Calculated properties

crystal  symmetry  case  measured  method  remark  result
V1 Zr1  Pm3̄m, No. 221  -  -  PBE  -  density 6.309 g/cm³; mean distance to the nearest neighbour 2.897 Å; mean distance from V to its 8 nearest neighbours 2.897 Å; mean distance from Zr to its 8 nearest neighbours 2.897 Å
Ge1 Si3 Ta1 Ti1  C2, No. 5  (1 0 0) surface plane, 8.5 Å thick film  -  RPBE  -  work function 4.12 eV
chalcopyrite lithium indium telluride  I4̄2d, No. 122  neutral antisite Te on the In sublattice, supercell size: 32 atoms  -  LDA  -  calculated gap between filled and empty levels 0.000 eV
Br3 Cd2 Cl1  Fmm2, No. 42  -  -  PBE  doubtful: it includes the strain energy of another functional's geometry  energy of mixing from CdCl2 and CdBr2 in the P-4m2 structure -0.096 meV/atom
S5 Sn2 Ta1 Te1  -  free-standing 2D crystal  -  PBEsol  -  lattice constant a 6.492 Å; lattice constant b 11.11 Å; mean distance to the nearest neighbour 2.503 Å; height between the outermost atoms 3.235 Å; mean distance from Te to its 3 nearest neighbours 2.886 Å
Ru2B3  P63/mmc  -  volume = 9.36 Å³/atom (diffraction)  r2SCAN+D3(BJ)-ATM  -  volume 9.3 Å³/atom
Cr1 O6 Te1  Pm, No. 6  free-standing 2D crystal, 2 ML  -  r2SCAN  doubtful  electron affinity 6.86 eV
S3 Se1 Zn4  Amm2, No. 38  -  -  r2SCAN  -  volume 20.3 Å³/atom
O5 Sn2 Zn1  Cmcm, No. 63  (0 0 1) surface plane, 5.2 Å thick film  -  PBE  -  surface energy 1.64 J/m2
Cr1 Ge2 S1 Se2  Immm, No. 71  -  -  PBEsol  -  formation energy -0.22 eV/atom
Ag  -  (0001) film, about 7 Å thick, with In for the outermost Ag  -  RPBE  doubtful  density of states within about 0.2 eV of the Fermi level 0.314 states/eV per atom
Br4 Co1 Ni1  C2/m, No. 12  -  -  rev-vdW-DF2  -  volume 23.3 Å³/atom
indium oxychloride  Pmmn, No. 59  -  -  HSE06  -  calculated band gap 3.86 eV
C54-titanium disilicide  -  Hf-on-Ti substitution, 1 in every 12 substituted  -  optB88-vdW  doubtful: it includes the strain energy of another functional's geometry  substitution energy 0.09 eV
orthorhombic NiGe  Pnma  (100) surface, 10.6 Å film  -  PBEsol  -  density of states within about 0.2 eV of the Fermi level 0.449 states/eV per atom
Li1 O2 Sb1  P4mm, No. 99  free-standing 2D crystal, 2 ML  -  rVV10  -  hole mass (harmonic mean over directions) 0.725 m_e
BiSb  P21/m  (010) surface, 6.7 Å film  -  rVV10  -  ionization potential 4.67 eV
As2 Ca1 V2  P3̄m1, No. 164  (112̄0) surface plane, 3.9 Å thick film  -  PBE  -  surface energy 1.15 J/m2
cubic calcium ruthenium trioxide  Pm3̄m, No. 221  -  -  PW91  -  density of states within about 0.4 eV of the Fermi level 0.629 states/eV per atom
Se3 Te1 W2  Cm, No. 8  -  -  rVV10  -  lattice constant a 6.808 Å; lattice constant b 27.21 Å; lattice constant c 3.410 Å
As3 Ga1 In2  I4̄m2, No. 119  (1 0 0) surface plane, 8.4 Å thick film  -  PBEsol  -  mean distance to the nearest neighbour 2.542 Å; distance between the film's outermost nuclei 6.928 Å; shortest distance between two atoms 2.446 Å
B3 beryllium telluride  -  (1 1 0) surface plane, 5.9 Å thick film  -  PBEsol  -  electron affinity 4.40 eV
Br2 Cl3 F5 Na8 Tl2  Pm, No. 6  -  -  LDA  doubtful: it includes the strain energy of another functional's geometry  formation energy -2.09 eV/atom
Al2 N5 Sc3  C2/m, No. 12  (1 0 0) surface plane, 3.5 Å thick film  -  r2SCAN  -  surface energy 2.25 J/m2
SiGe  P63/mmc  (0001) surface, 19.3 Å film, hydrogen-capped  -  PBEsol  -  electron affinity 3.71 eV
HfZr3O8  Amm2  neutral Zr vacancy (site 2 of 2), 24-atom cell, from the pure elements  -  MACE-MPA-0 (machine-learned potential)  -  formation energy 15.27 eV
Al4 C5 Zr2  R3̄m, No. 166  -  -  LDA  -  density of states within about 0.4 eV of the Fermi level 0.172 states/eV per atom
Pt4 S1 Se3 Te4  -  free-standing 2D crystal  -  PBEsol  doubtful: the cell and its end members may not have kept one structure  energy of mixing from PtSeTe and PtSTe as such sheets -1.336 meV/atom
α-lead fluoride  Pnma, No. 62  (0 1 0) surface plane, 9.6 Å thick film  -  LDA  doubtful: it includes the strain energy of another functional's geometry  surface energy 0.47 J/m2
B2 N1 P1  R3m, No. 160  neutral B vacancy (next to 1 N), 28-atom simulation cell, with respect to the elemental phases  -  PBE  -  formation energy 1.02 eV
MoSeTe  R3m  sheet, 1 layer  -  LDA  doubtful  ionization potential 5.78 eV
O3-NaCoO2  R-3m  (11-20) surface, 8.8 Å film  -  PBE  -  ionization potential 3.20 eV